DFT results

Q: What does DFT-PBEsol give for trigonal InAlGaP3 (P3m1)?
A: The ρ_calc is 3.844 g/cm^3, the mean nearest-neighbor separation is 2.385 Å, the lattice parameter a is 3.956 Å, the unit-cell edge length c is 9.707 Å and the mean distance between the indium site and the 4 closest atoms is 2.497 Å.

Q: What does DFT (LDA) give for orthorhombic ordered GeS0.5Se0.5 (Pmc21)?
A: The V/N is 21 Å3/atom.

Q: What does DFT (LDA) give for a sheet of Bi2Se2Te (+1% biaxial strain in its plane) (remark: without LO-TO splitting)?
A: The top zone-centre optical mode is 172 cm-1.

Q: What does PBE+D3(BJ) give for CaCdCl4 (C2/m)?
A: The average electron effective mass is 0.48 m_0.

Experimentally, GeO2 (P42/mnm) has a volume of 9.22 Å³/atom (diffraction).
Task: estimate the rigid-ion Morse (force field) result for beta-quartz germanium(IV) oxide.
Answer: V/N 17 Å3/atom

Task: estimate the DFT-PBEsol result for orthorhombic ordered Ge0.375Si0.625 (Cmm2) (-1.6% uniaxial strain along [010]).
Answer: calculated Eg^dir 0.153 eV

Task: estimate the LAK result for hexagonal GaScO3 (P63/mmc).
Answer: calculated Eg^dir 3.988 eV

Task: estimate the HSE06@PBE result for orthorhombic Sn3GeSi2N8 (Imm2).
Answer: calculated band gap 2.1 eV

In experiments on unstrained GaP (zincblende, F-43m), the static permittivity is 11.1 (298 K).
Q: What does DFT (r2SCAN) give for GaP (gallium monophosphide) (on the lattice of AlP)?
A: The εs is 12.

Task: estimate the DFT (LDA) result for orthorhombic TiSnPb2S6 (Pmm2).
Answer: V/N 24 Å3/atom

Q: What does SevenNet-0 (machine-learned potential) give for Bi2Sc4InGaN8 (Cmmm) (remark: without LO-TO splitting)?
A: The top zone-centre optical mode is 556 cm-1.

Task: estimate the DFT-PBE result for monoclinic TaNb2TiO8 (Pm) (+3.6% biaxial strain in the (010) plane, other dimensions held) (remark: doubtful).
Answer: magnetization M 0.0 μB/atom

When Pd (Fm-3m) is measured, the shear modulus is 44 GPa (ultrasonic pulse-echo overlap), the Young's modulus is 117 GPa (fcc), the C11 is 227.1 GPa (single crystal, 300 K), the C12 is 175.2 GPa (280 K), the C44 is 71.2 GPa (single crystal) and the Poisson's ratio is 0.39 (fcc, 298 K, annealed).
Q: What does PET-OMat-S (machine-learned potential) give for Pd (palladium)?
A: The polycrystalline shear modulus in the Voigt-Reuss-Hill approximation is 36.20 GPa, the Hill-averaged Young's modulus is 101.0 GPa, the elastic constant C11 is 178.4 GPa, the elastic constant C12 is 149.6 GPa, the elastic constant C44 is 65.79 GPa and the Poisson's ratio νH in the Hill approximation is 0.394.

When WSi2 (I4/mmm) is measured, the formation enthalpy is -94.1 kJ/mol (298 K).
Q: What does DFT (LDA) give for β-tungsten silicide?
A: The formation enthalpy is -0.4 eV atom⁻¹.

Task: estimate the PET-MAD-S 1.6 (machine-learned potential) result for InGaAsSb (Pmm2) (+1.5% biaxial strain in the (001) plane).
Answer: lowest zone-centre optic mode frequency (negative when imaginary) 58.66 cm-1

Task: estimate the MACE-MPA-0 (machine-learned potential) result for tetragonal TiSc2SrO6 (P4/mmm) (remark: without LO-TO splitting).
Answer: top zone-centre optical mode 789 cm-1

Q: What does PET-OMat-S (machine-learned potential) give for trigonal TiZrBa2S6 (P-3m1) (-1.2% biaxial strain in the (11-20) plane)?
A: The E_strain is 1.769 meV per atom and the mean in-plane stress (negative in compression) is -0.955 GPa.

Task: estimate the revTPSS result for trigonal Mg3O2Te (P-3m1).
Answer: formation enthalpy -1.7 eV atom⁻¹

Q: What does rSCAN give for trigonal TiGeSi2O8 (P3m1) (at 20 GPa)?
A: The directionally averaged hole effective mass (harmonic mean) is 1.706 m_0.

Q: What does DFT-PBEsol give for tetragonal Ga2CoFe (P4/mmm) (-2.4% uniaxial strain along [110])?
A: The lattice parameter a is 2.812 Å, the unit-cell edge length c is 5.770 Å, the ρ_calc is 9.258 g/cm^3, the mean nearest-neighbor separation is 2.435 Å, the distance from iron to the closest atom in its first coordination shell is 2.434 Å and the longest Fe–neighbour distance in the first coordination sphere is 2.474 Å.

Task: estimate the SevenNet-l3i5+D3(BJ) (machine-learned potential) result for rhombohedral AlLa5O9 (R3).
Answer: formation enthalpy -3.4 eV atom⁻¹

In experiments on ZrO2 (tetragonal, P42/nmc), the smallest direct gap is 5.87 eV (film, nanostructure, 5 nm layers in Al2O3 nanolaminate, Al2O3 absorption subtracted, optical transmission and reflection).
Task: estimate the GW (G₀W₀@LDA) result for t-zirconium(IV) oxide (+2.4% biaxial strain in the (001) plane).
Answer: calculated Eg^dir 5.297 eV

Task: estimate the DFT-PBEsol result for tetragonal Co7Mn (P4/mmm) (-1.2% biaxial strain in the (001) plane) (remark: doubtful).
Answer: E_strain 3.440 meV per atom

Task: estimate the DFT-PBEsol result for NiAgCu2 (I-4m2) (+1.2% uniaxial strain along [110]).
Answer: density of states N(E) averaged over approximately EF ± 0.2 eV 0.468 states/eV per atom, average Fermi velocity 5.773 10⁵ m/s, E_strain 0.738 meV per atom and longitudinal stress in uniaxial tension (+) or compression (−) 1.503 GPa